crystal; symmetry; case; method; result; observed
AgAuCuIn; Pmm2, orthorhombic; 1 + 1 superlattice; GGA-PBE; computed energy gap 0.00 eV; -
Ag; -; -; r2SCAN+rVV10; cell volume per atom 17.0 Å^3/atom; volume 17.06 Å³/atom (diffraction)